Computed values

| Crystal | Space group | Case | Functional | Remark | Result | measured |
|---|---|---|---|---|---|---|
| SnWO₅ | C2 | uniaxial strain ε = +2% along [010] | DFT (r2SCAN) | - | lattice constant a 12.69 Å; lattice constant b 4.942 Å; lattice constant c 5.515 Å; density 7.543 g/cm³; mean distance to the nearest neighbour 1.904 Å; shortest distance from W to its first shell of neighbours 1.777 Å | - |
| Ni₄BiSn₂Sb | I4/mmm | - | SOGGA11 | - | volume 19 Å³ per atom | - |
| Pb₆SiO₈ | F4̄3m | - | SevenNet-0 (machine-learned potential) | - | volume 21 Å³ per atom | - |
| LiSb3O4F2 | Amm2 | - | DFT (r2SCAN) | - | energy of formation -1.7 eV per atom | - |
| Pu3Sn | P4mm | +0.5% biaxial strain in the (100) plane | DFT-PBEsol | - | volume 24 Å³ per atom | - |
| ordered Sn₀.₁₈₇₅Ge₀.₇₅Si₀.₀₆₂₅ | P3m1 | - | SCAN+rVV10 | - | energy of formation 0.1 eV per atom | - |
| YAu₂Zn₅ | Immm | biaxial ε_∥ = +1.5%, (001) plane | DFT (r2SCAN) | - | volume 18 Å³ per atom | - |
| Pb₂MgSe₃ | Immm | biaxial ε_∥ = +2%, (001) plane | EV93 | - | mean electron mass 0.23 electron masses | - |
| W₃Ir | Pm3̄n | - | DFT (r2SCAN) | - | density 19.79 g/cm³; mean distance to the nearest neighbour 2.573 Å; lattice constant a 4.998 Å; mean distance from the W site to its 14 nearest neighbours 2.904 Å | - |
| Zr₂ZnO | Cmcm | - | DFT (r2SCAN) | - | density 7.109 g/cm³; mean distance to the nearest neighbour 2.323 Å; lattice constant a 3.240 Å; lattice constant b 17.50 Å; lattice constant c 4.347 Å; mean distance from the Zr site to its first shell of neighbours 2.293 Å | - |
| Sr₃SnGe₅P₆ | Cm | at the lattice parameters of Ca₃SnGe₅P₆ | N12-SX | doubtful: so small a gap may close between the k-points | calculated band gap 0.0 eV | - |
| 21R-SiC | R3m | -1% uniaxial strain along [1-100] | PET-MAD-S 1.6 (machine-learned potential) | - | volume 10 Å³ per atom | unstrained SiC (P3m1): volume = 10.35 Å³/atom (diffraction) |